MnSO4 (Cmcm) | PBEsol+U | max. atomic spin moment m_s 4.702 Bohr magnetons; vs observed: ordered moment = 4.8 μB (for Mn, at 4.2 K, by neutron diffraction, on a polycrystal)
RhSeSO8 (No. 8) | HSE06+D3(BJ) | max. atomic spin moment m_s 0.727 Bohr magnetons